Within M11, C10H10Cl2ZnN6O2 in P-1 is found to have a calculated direct band gap of 8.876 eV.
Ag2N2Ti in P-3m1, trigonal was studied in GGA-PBEsol, where its bulk modulus K equals 168 GPa.
Within GGA-PBEsol, Hf2S in P63/mmc, hexagonal (under uniaxial strain of -2.4% in the [1-100] direction, other dimensions fixed) (remark: doubtful) is found to have a DOS near E_F (about ±0.2 eV) of 0.474 states/eV per atom.
Cu4Ga2N in I41/amd was studied in PET-MAD-S 1.6 (machine-learned potential) (remark: doubtful: it relaxed to a cell whose proportions differ from the given one's by over 8%), where its E_f equals 0.18 eV atom⁻¹.
Within GGA-PBEsol, AgCu5Ru2 in P3m1, trigonal (+3% [0001] uniaxial strain) is found to have a calculated VBM–CBM gap of 0.00 eV.
S2Sn in P-6m2, hexagonal (with the lattice vectors of MoS2) was studied in HSE06+D3(BJ), where its calculated VBM–CBM gap equals 0.00 eV. Measurements on unstrained S2Sn (2H polytype, hexagonal layered, P-3m1) find a band gap of 2.25 eV (single crystal, 300 K, FTIR optical absorption).
AgAu5Pd6 in P2/m, monoclinic was studied in r²SCAN, where its bulk modulus K equals 164 GPa.
Within GGA-PBEsol, CdMg6Rh8Zn in Cmmm, orthorhombic is found to have a calculated VBM–CBM gap of 0.00 eV.
Within r2SCAN-L, Cd3SeTe2 in P-3m1 is found to have a calculated VBM–CBM gap of 0.00 eV.
Within GGA-PBEsol, hexagonal perovskite BaNiO3 (biaxially strained by -1% in the (11-20) plane) is found to have a direction-averaged hole mass m_h (harmonic mean) of 1.987 m_e, an energy difference ΔE with respect to the unstrained lattice of 2.017 meV atom⁻¹ and an average of the two in-plane principal stresses (tension taken as positive) of -2.254 GPa.
Within GGA-PBEsol, Bi3IO4 in P4/mmm, tetragonal is found to have an E_f of -1.26 eV atom⁻¹.
Within r²SCAN, BaO6Ru2Sr in P63/mmc, hexagonal (under an applied pressure of 4 GPa) is found to have a DOS near E_F (about ±0.4 eV) of 0.564 states/eV per atom.
Within LDA, Ni4ReY in F-43m, cubic (with the lattice vectors of YMnNi4) is found to have a DOS near E_F (about ±0.2 eV) of 1.518 states/eV per atom, a spin polarisation near the Fermi level of 1.73 % and a largest local spin magnetic moment μ_spin of 1.008 Bohr magnetons.
CGaV3 in Cmcm, orthorhombic was studied in PET-MAD-S 1.6 (machine-learned potential), where its V/N equals 12.0 Å³/atom.
Hf2S3 in C2/m was studied in r²SCAN, where its lattice parameter along the a axis equals 6.211 Å, its b lattice parameter equals 10.74 Å, its lattice constant c equals 6.278 Å, its density ρ equals 7.610 g cm⁻³, its average nearest-neighbour interatomic distance equals 2.513 Å and its interaxial angle β in the conventional cell equals 109.2 degrees.
CdNRhSr2 in P4/mmm, tetragonal (+2% [001] uniaxial strain) was studied in GGA-PBEsol, where its DOS near E_F (about ±0.2 eV) equals 0.408 states/eV per atom, its energy difference ΔE with respect to the unstrained lattice equals 6.124 meV atom⁻¹ and its σ (uniaxial, tension positive) equals 4.418 GPa.
Within GGA-PBEsol, Cr2RhCu in P4/mmm is found to have a net magnetic moment μ of 0.00 μB/atom.
CrRu2Ni9 in P4/mmm was studied in LDA, where its net magnetic moment μ equals 0.19 μB/atom.
Within LDA, AgCu2Ir in P2/m, monoclinic is found to have a V/N of 13.1 Å³/atom.
Within SCAN, VZrPt2S8 in P3m1 is found to have a DOS near E_F (about ±0.4 eV) of 0.263 states/eV per atom, a spin polarisation near the Fermi level of 69.46 % and a largest local spin magnetic moment μ_spin of 1.384 Bohr magnetons.
Al2La6NO in Fm-3m, cubic (ε_biax = -3% in the (110) plane, all other strains zero) was studied in GGA-PBEsol, where its energy difference ΔE with respect to the unstrained lattice equals 26.31 meV atom⁻¹ and its average of the two in-plane principal stresses (tension taken as positive) equals -5.855 GPa.
In2Ni5 in Cccm, orthorhombic (biaxially strained by -1.5% in the (001) plane) was studied in PET-OMat-S (machine-learned potential), where its V/N equals 13.5 Å³/atom.
As2Cs3K2Rb in P3m1, trigonal was studied in HSE06, where its density ρ equals 3.351 g cm⁻³, its average nearest-neighbour interatomic distance equals 3.610 Å, its lattice parameter along the a axis equals 5.961 Å, its lattice constant c equals 11.47 Å and its avg. NN distance at the As site (11 neighbors) equals 3.780 Å.
MgAl2GeO6 in P-3m1 (-1.6% biaxial strain in the (0001) plane) was studied in r2SCAN+D3(BJ), where its energy difference ΔE with respect to the unstrained lattice equals 7.940 meV atom⁻¹ and its average of the two in-plane principal stresses (tension taken as positive) equals -7.504 GPa.
AuC2Hf4Zn in P-6m2, hexagonal was studied in WC, where its DOS near E_F (about ±0.2 eV) equals 0.588 states/eV per atom.
Within r2SCAN+D3(BJ), TaNb2MoS8 in Pmm2 (+0.5% uniaxial strain along [100]) is found to have a largest S–ligand distance in the first coordination shell of 2.476 Å and an average lateral strain of -0.112 %.
Within r²SCAN, AgAl6NiPt2 in P3m1, trigonal is found to have a DOS near E_F (about ±0.2 eV) of 0.187 states/eV per atom.
MnS in I-4m2, tetragonal was studied in r²SCAN, where its bulk modulus K equals 61 GPa. As measured, MnS (Fm-3m) has a bulk modulus of 74 GPa (powder, X-ray diffraction in a diamond anvil cell).
Within PET-OMat-S (machine-learned potential), Co4NbSi4V3 in Pm, monoclinic is found to have a G_H of 110.2 GPa, a Hill-averaged Young's modulus of 280.3 GPa, an isotropic Poisson ratio (VRH) of 0.272, a polycrystalline longitudinal elastic wave velocity v_l of 7.298 km s⁻¹, a transverse sound velocity v_t of the polycrystalline aggregate of 4.084 km s⁻¹ and an elastic Debye temperature θ_D of 584.1 K.
SbSe2 in C2/m, monoclinic (biaxially strained by +2% in the (001) plane) was studied in DD-RSH-CAM, where its calculated direct band gap equals 1.087 eV.
Pt3Ta4 in P6/mmm, hexagonal was studied in EAM (force field), where its C44 equals 33.61 GPa, its isotropic Poisson ratio (VRH) equals 0.377, its polycrystalline longitudinal elastic wave velocity v_l equals 3.730 km s⁻¹, its transverse sound velocity v_t of the polycrystalline aggregate equals 1.656 km s⁻¹ and its elastic Debye temperature θ_D equals 214.7 K.
ordered Si0.75Ge0.25S2 in I-42m, tetragonal was studied in r2SCAN+D3(BJ), where its E_f equals -0.69 eV atom⁻¹.